Simulation summary

crystal	space group	system	functional	remark	result	lab value
Pb2Ge3Si3	Cm	-	PW91	-	theoretical band gap 0.00 eV	-
WRuIr2O8	Cmmm	biaxial ε∥ = -0.5%, (010) plane	PET-OMat-S (machine-learned potential)	-	atomic volume 11.1 Å³ per atom	-
PtNi7Si4	P-3m1	at 5 GPa	DFT-r2SCAN	-	atomic volume 10.9 Å³ per atom	-
NiAuAl	I-4m2	lattice parameters set to NiCuAl values	DFT-PBE	-	density of states within about 0.2 eV of the Fermi energy 0.505 states/eV per atom; average vF 7.648 10⁵ m/s; max. atomic spin moment ms 0.000 μ_B	-
Pb2TiSiO6	Fm-3m	-	DFT-HSE06	-	theoretical band gap 3.07 eV	-
6H-SiC	P6_3mc	-	PBE+D3(BJ)	-	atomic volume 10.3 Å³ per atom	volume = 10.36 Å³/atom (6-layer polytype, diffraction)
Sc5In2N7	C2/m	biaxial ε∥ = -2.25%, (001) plane	DFT-r2SCAN	-	cell parameter a 13.74 Å; cell parameter along the b axis 3.159 Å; c-axis length 7.912 Å; crystallographic density Dx 5.726 g/cm^3; mean nearest-neighbour (NN) spacing 2.215 Å; min. N–1NN distance 2.205 Å	-
Cu2TlTe2	I4/mmm	-	DFT-PBEsol	-	density of states within about 0.2 eV of the Fermi energy 0.329 states/eV per atom	-
Ta2NbSbO10	Amm2	-	r2SCAN+D3(BJ)	doubtful	me* 1.45 m_0	-
Cu6AlGa	Pmm2	-	r2SCAN+D3(BJ)	doubtful: it includes the strain energy of another functional's geometry	formation energy from the elements -0.16 eV atom⁻¹	-
GeS	-	atomically thin sheet, -2% in-plane biaxial strain	DFT-PBE	-	mean nearest-neighbour (NN) spacing 2.427 Å; thickness excluding van der Waals radii 2.572 Å; min. S–1NN distance 2.427 Å; longest S bond length in the first coordination shell 2.452 Å	-
Bi3SbSe6	-	atomically thin sheet	DFT-PBE	doubtful	VBM depth below vacuum 6.03 eV	-